First-principles data

formula; symmetry; system; functional; remark; result; measured
Pb7Al16CrSe16S16; P2; -; HSEsol; with spin-orbit coupling; energy relative to the most stable decomposition products 43 meV/atom; -
Ca3Mg5F16; P21/c; -; r2SCAN+rVV10; -; "shear modulus 46 GPa; Young's modulus E 113 GPa"; -
Zn3Se2S; #44; -; r2SCAN+rVV10; -; "shear modulus 32 GPa; Young's modulus E 83 GPa"; -
Li4Cd3Ga; #115; -; r2SCAN+rVV10; -; "calculated density 5.23 g/cm^3; energy relative to the most stable decomposition products 5 meV/atom; atomization energy per atom 1.96 eV/atom; density of states at the Fermi level 0.26 per eV per atom"; -
rock salt MgS; -; -; DD-RSH-CAM; -; calculated energy band gap 4.5 eV; -
Pb2Sc9N6S2; P-3m1; -; DFT (PBEsol); -; "shear modulus 86 GPa; Young's modulus E 208 GPa"; -
CaBiMn2GaO8; #11; (100) surface; r2SCAN+rVV10; -; surface energy 0.5 J m-2; -
BaGa4O7; #176; (0001) surface; DFT (r2SCAN); -; surface energy 1.1 J m-2; -
InAs5O9; P-3; -; r2SCAN+rVV10; -; mean atomic volume 18 Å³/atom; -
CoMn2O6; P42/mnm; -; r2SCAN+U; -; "volume magnetization μ0M 0.00 T; energetic preference for ferromagnetism over the lowest-lying alternative ordering -16 meV per magnetic atom"; -
NiAs2O6; #162; -; r2SCAN+U; -; mean atomic volume 10 Å³/atom; -
CdZnGaAlSbAsS2; #4; -; G0W0 from r2SCAN (with r2SCAN's spin-orbit coupling added); -; "smallest direct bandgap in single-shot GW (G₀W₀) with spin–orbit effects 2.17 eV; calculated difference between the direct and fundamental band gaps (G0W0+SOC) 0.00 eV"; -
VO(AsO4); #2; -; r2SCAN+rVV10; -; mean atomic volume 12 Å³/atom; VO(AsO4) (P21/c): volume 11.92 Å³/atom (298 K, diffraction)
BaNd2Sc2O7; P42/mnm; -; hybrid DFT (HSE06); 4f levels left out; "calculated direct band gap 5.28 eV; calculated band gap with SOC 5.15 eV"; -
VWHg; #57; -; DFT (r2SCAN); -; magnetic moment 0.0 μ_B/atom; -
AlThTaO6; #19; -; hybrid DFT (HSE06); -; calculated energy band gap 5.3 eV; -